DFT results

AgIn2S3I (Cm)
functional: r2SCAN
computed smallest direct gap: 1.126 eV

AuInS2 (P42/m)
functional: PBEsol
elastic Debye temperature: 105.9 K

InAu$_{2}$Ca (P4/mmm, No. 123)
functional: PET-OMAD-S (machine-learned potential)
formation energy: -0.50 eV per atom

CdAgCuSiS$_{2}$Te$_{2}$ (C2, No. 5)
functional: PBEsol
volume: 24.1 Å³ per atom

Al$_{2}$In$_{4}$NSbAs$_{4}$ (Pm, No. 6)
functional: PBEsol
remark: without LO-TO splitting
highest zone-center phonon: 488 cm⁻¹

AlCdSbSe (R3m, No. 160), -3% biaxial strain in the (0001) plane
functional: PBEsol+D3(BJ)
energy relative to the unstrained cell: 17.45 meV/atom
mean in-plane stress, positive in tension: -3.365 GPa

RhSn (P63/mmc)
functional: optB88-vdW
volume: 20.0 Å³ per atom
experiment: RhSn (P213): volume 16.92 Å³/atom (diffraction)

Zr$_{2}$Ge (I4/mcm, No. 140)
functional: PET-OMat-S (machine-learned potential)
volume: 20.1 Å³ per atom

SnHgAu$_{2}$Te$_{4}$ (I$\bar{4}$2m, No. 121)
functional: PBEsol
formation energy: -0.07 eV per atom

LiIn2SbTe2 (I-4m2)
functional: TM
formation energy: -0.40 eV per atom

Ga$_{2}$Au$_{2}$S$_{3}$Se (C2, No. 5)
functional: GAM
remark: without LO-TO splitting
highest zone-center phonon: 315 cm⁻¹

B31 NiSi, -3% uniaxial strain along [001]
functional: AM05
density of states within about 0.2 eV of the Fermi level: 0.222 states/eV per atom
energy relative to the unstrained cell: 4.595 meV/atom
uniaxial stress, positive in tension: -4.064 GPa

CsRbThGeS4 (P2/m)
functional: MACE-MPA-0 (machine-learned potential)
volume: 30.0 Å³ per atom

Li3CoNi5Ge3 (Imm2)
functional: PBEsol
formation energy: -0.37 eV per atom

ZnRhIrTa (I$\bar{4}$m2, No. 119)
functional: r2SCAN
volume: 14.7 Å³ per atom

ZnBe$_{2}$SSe$_{2}$ (Cmc2$_{1}$, No. 36)
functional: HSE06
formation energy: -0.96 eV per atom